Calculated properties

formula, symmetry, case, functional, remark, result, measured
Lu2S3, No. 62, fixed Sb2S3 cell, r²SCAN+D3(BJ), -, median ħω of optical transitions 5.687 eV, -
Cu6Fe2SnS8, P-4m2, +1.5% biaxial strain in the (001) plane, DFT (PBEsol), not the ground state, mean atomic volume 17.4 A^3/atom, unstrained Cu6Fe2SnS8 (P-4m2): volume 18.22 Å³/atom (diffraction)
Mo2SSe3, P3m1, -1.5% biaxial strain in the (0001) plane, r²SCAN+D3(BJ), -, mean atomic volume 19.3 A^3/atom, -
Y6WO12, No. 148, at 8 GPa, r2SCAN meta-GGA, -, ΔV/V0 -4.514 %, -
SnTe2, No. 164, -, r²SCAN+D3(BJ), -, density ρ 6.747 g/cm^3; ⟨dNN⟩ 3.020 angstrom; unit-cell parameter a 4.279 angstrom; c 5.804 angstrom; average distance from the Te site to its 3 nearest neighbors 3.020 angstrom, -
KScHfTiO6, No. 216, -, HSE06 hybrid DFT, doubtful: it includes the strain energy of another functional's geometry, heat of formation -2.81 eV/atom, -
Hf3Sc3CoSb2, No. 189, -, r2SCAN meta-GGA, -, bulk modulus 97 GPa, -
Ta4Ga3Al, Pmm2, "+1.5% uniaxial strain along [001], other dimensions held", r²SCAN+SOC, -, computed bandgap energy 0.00 eV, -
C2N2S, Cmce, -, HSE06+D3, -, density ρ 1.382 g/cm^3; ⟨dNN⟩ 1.262 angstrom; unit-cell parameter a 8.848 angstrom; length of lattice vector b 7.046 angstrom; average distance from the S site to its 2 nearest neighbors 1.689 angstrom, -
FeCo8, No. 139, -, PET-OMat-S (machine-learned potential), -, elastic tensor component C44 128.6 GPa; VRH Poisson's ratio 0.287; longitudinal acoustic velocity (polycrystalline average) 5.721 km s⁻¹; polycrystalline transverse sound velocity 3.127 km s⁻¹; Debye temperature from elastic constants 467.2 K, -
Ba3SrMg2Si4O14, No. 8, +1% strain applied along the [010] axis, PET-OMAD-S (machine-learned potential), -, "ΔE vs. the undeformed cell 0.532 meV/atom; σ (uniaxial, tension positive) 1.176 GPa", -
K3In2Br5, No. 139, under biaxial strain of -3.6% in the (100) plane, r2SCAN meta-GGA, -, c 31.89 angstrom; density ρ 3.562 g/cm^3; ⟨dNN⟩ 3.182 angstrom; shortest In nearest-neighbour distance 3.190 angstrom; longest In bond length in the first coordination shell 3.308 angstrom; relative change in the (100) interplanar spacing 3.488 %, -
Ga5Al2As4Bi3, No. 160, -, PET-OMAD-S (machine-learned potential), -, heat of formation -0.10 eV/atom, -
Mn3Ir4Ga, No. 47, under biaxial strain of -1.6% in the (001) plane, r2SCAN meta-GGA, -, total magnetic moment per atom 1.31 Bohr magnetons per atom, -
infinite-layer GdNiO2, -, -, DFT-LDA, -, total magnetic moment per atom 1.74 Bohr magnetons per atom, -
Ag2ZnSiSe2Te2, C2, -, MACE-MPA-0 (machine-learned potential), -, heat of formation -0.28 eV/atom, -
TaNiGa2, No. 123, -, AM05, -, heat of formation -0.31 eV/atom, -
LaBi, No. 123, at 6 GPa, PET-OMAD-S (machine-learned potential), -, mean atomic volume 28.5 A^3/atom, -
Sr2LaTaO6, C2/m, -2% biaxial strain in the (001) plane, DFT (PBEsol), -, mean atomic volume 14.7 A^3/atom, -
In2AlGaSe6, No. 160, "+1.5% strain along the [11-20] axis, no transverse cell relaxation", DFT-LDA, -, computed minimum vertical band gap 0.404 eV, -
Ca2Au3As4, P4mm, -, DFT (PBEsol), -, heat of formation -0.45 eV/atom, -
orthorhombic AgCNS, Pnnm, -, evGW0@r²SCAN, -, computed minimum vertical band gap 4.054 eV, -
Mg2MnCdSeTe3, No. 6, -, r2SCAN meta-GGA, not the ground state, total magnetic moment per atom 0.62 Bohr magnetons per atom, -
In2F3, C2/m, -, DFT (PBEsol), -, heat of formation -2.01 eV/atom, -